Computed values

Task: estimate the PBEsol result for orthorhombic CoPd2 [Immm, #71] (ε_biax = +2.25% in the (001) plane, all other strains zero) (remark: doubtful).
Answer: strain-induced change in total energy 18.47 meV atom⁻¹

Task: estimate the LDA result for trigonal HfSTe [P3m1, #156].
Answer: density of states within about 0.2 eV of the Fermi energy 0.233 states/eV per atom

Task: estimate the PET-OMAD-S (machine-learned potential) result for InAl7As8 [Pmm2].
Answer: ΔH_f -0.40 eV per atom

Task: estimate the rVV10 result for triclinic C10H10Cl2HgN6O2 [P-1, #2] (3 GPa).
Answer: softest optical mode frequency at q = 0 (negative if unstable) 23.21 cm^-1

Q: What does r2SCAN give for beta-Ge3N4 [P63/m] (+2.4% shear strain between [1-100] and [11-20])?
A: The electron effective mass is 0.25 m0.

Task: estimate the r2SCAN result for monoclinic Bi2InO4F [C2/m, #12] (under biaxial strain of -0.8% in the (001) plane).
Answer: distance from O to its farthest first-shell neighbor 2.509 Å and strain along the (001) plane normal 0.606 %

Q: What does PET-OMat-S (machine-learned potential) give for rhombohedral Y3Fe2Co6Ni [R-3m, #166]?
A: The Voigt–Reuss–Hill shear modulus is 38.21 GPa, the Young's modulus E in the Hill approximation is 102.6 GPa, the elastic stiffness coefficient c11 is 158.9 GPa, the elastic stiffness coefficient c12 is 90.91 GPa, the elastic stiffness coefficient c13 is 74.55 GPa and the elastic stiffness coefficient c33 is 180.0 GPa.

Task: estimate the PBEsol result for Mn2SiGe [P21].
Answer: longitudinal sound velocity v_l (polycrystalline) 7.228 km s⁻¹, transverse elastic wave velocity in the polycrystal 4.263 km s⁻¹ and Θ_D (elastic) 617.5 K

Q: What does rVV10 give for NbSn2S6 [C2/m] (on the lattice of VSn2S6)?
A: The density of states within about 0.2 eV of the Fermi energy is 0.271 states/eV per atom, the Voigt–Reuss–Hill shear modulus is 24.97 GPa, the Young's modulus E in the Hill approximation is 63.78 GPa and the ν (Hill average) is 0.277.

Task: estimate the LDA result for α-cristobalite silica [P4_12_12, #92].
Answer: orientationally averaged effective hole mass (harmonic average) 1.786 m0

Q: What does r2SCAN give for VW3 [Immm] (-2.4% biaxial strain in the (010) plane, other dimensions held)?
A: The calculated bandgap energy is 0.00 eV.

Task: estimate the PBEsol result for rhombohedral calcium zirconate [R-3c, #167].
Answer: electron effective mass 0.69 m0

Q: What does PBEsol give for tetragonal ReCr8 [I4/mmm, #139]?
A: The ΔH_f is 0.01 eV per atom.

Task: estimate the PBEsol+DMFT result for triclinic Cu3As2O8 [P-1, #2] (-2.25% strain along [100], no Poisson relaxation) (remark: not the ground state).
Answer: calculated bandgap energy 3.45 eV

Task: estimate the r2SCAN result for cubic pyrochlore calcium pyrotantalate (under biaxial strain of -2% in the (001) plane).
Answer: calculated lowest direct band-gap energy E_dir 2.670 eV

Q: What does r2SCAN give for triclinic ordered AgTlS1.5Te0.25Se0.25 [P1, #1]?
A: The cell volume per atom is 27.1 A^3/atom.

Q: What does EAM (force field) give for trigonal PdPtAu7 [P-31m, #162]?
A: The Voigt–Reuss–Hill shear modulus is 30.03 GPa, the Young's modulus E in the Hill approximation is 85.11 GPa, the elastic stiffness coefficient c11 is 224.2 GPa, the elastic stiffness coefficient c12 is 152.6 GPa, the elastic stiffness coefficient c13 is 140.9 GPa and the elastic stiffness coefficient c33 is 226.7 GPa.

Task: estimate the PBEsol result for rhombohedral CrCo3S6 [R-3, #148].
Answer: cell volume per atom 14.1 A^3/atom

Q: What does HSE06 give for tetragonal Ru4NiPt3Al8 [I4/mmm, #139] (remark: doubtful: it includes the strain energy of another functional's geometry)?
A: The ΔH_f is -1.10 eV per atom.

Task: estimate the r2SCAN result for pyrite-type GeN2 [Pa-3, #205] (-1% uniaxial strain parallel to [111]).
Answer: cell volume per atom 8.5 A^3/atom

Task: estimate the PBEsol result for cubic TeSe [F-43m, #216].
Answer: ΔH_f 0.49 eV per atom

Task: estimate the BLYP result for L12 Ni3Pt.
Answer: density of states within about 0.2 eV of the Fermi energy 1.575 states/eV per atom, spin polarization around the Fermi energy -66.92 % and maximum atom-resolved spin moment 0.659 μ_B

Q: What does MACE-MPA-0 (machine-learned potential) give for Ba2Ag4In3Ga [P-4m2] (+1% uniaxial strain along [110])?
A: The cell volume per atom is 27.3 A^3/atom.

Task: estimate the r2SCAN+D3(BJ) result for rhombohedral BiSb3S3 [R-3m, #166] (ε_biax = +2% in the (0001) plane, all other strains zero).
Answer: average nearest-neighbor distance 2.803 Å, shortest S nearest-neighbour distance 2.734 Å and distance from S to its farthest first-shell neighbor 3.015 Å

Task: estimate the r2SCAN result for orthorhombic Mg3CoO4 [Cmmm, #65].
Answer: magnetization M 0.38 μB/atom

Task: estimate the MACE-MPA-0 (machine-learned potential) result for monoclinic Fe3Ru5 [P2/m, #10].
Answer: Θ_D (elastic) 474.9 K

Q: What does r2SCAN give for orthorhombic BaSr2Hg4 [Immm, #71] (under biaxial strain of -1.5% in the (001) plane)?
A: The calculated bandgap energy is 0.00 eV.

Task: estimate the LDA result for triclinic HgGaCl4 [P-1, #2] (+2.4% uniaxial strain parallel to [100]).
Answer: calculated bandgap energy 2.61 eV

Q: What does PBEsol give for WHf3S4Se4 [R3m]?
A: The cell volume per atom is 21.9 A^3/atom.

Q: What does r2SCAN give for orthorhombic Sc2NiC4 [Ibam, #72]?
A: The cell volume per atom is 11.2 A^3/atom.

Task: estimate the PBEsol result for UCo2Ni2Sn [Imm2] (+3.6% biaxial strain in the (100) plane, other dimensions held) (remark: doubtful: the average over energy may be far from the value at the Fermi level itself, and can even change the other way).
Answer: density of states within about 0.2 eV of the Fermi energy 1.134 states/eV per atom

Task: estimate the r2SCAN result for YB12 [Fm-3m].
Answer: density ρ 3.456 g/cm^3, average nearest-neighbor distance 1.801 Å, lattice parameter along the a axis 7.490 Å and average nearest-neighbor distance at the 24-coordinate Y site 2.784 Å
Experimentally, it has a density of 3.43 g/cm³ (X-ray density) and a = 7.5 Å.